When CaAu2Ge2 (I4/mmm) is measured, the volume is 20.08 Å³/atom (diffraction). According to DFT (r2SCAN), tetragonal CaAu2Ge2 (space group I4/mmm) has a mean atomic volume of 20.4 A^3/atom.
According to PET-OMat-S (machine-learned potential), β′-ZnCu has a frequency of the highest optical mode at Γ in the computed cell of 220.2 cm-1.